Calculated properties

In experiments on unstrained AlCu (C2/m), the volume is 14.03 Å³/atom (diffraction). LDA gives η2-AlCu (under uniaxial strain of +4.5% in the [001] direction) a volume of 13.6 Å³ per atom.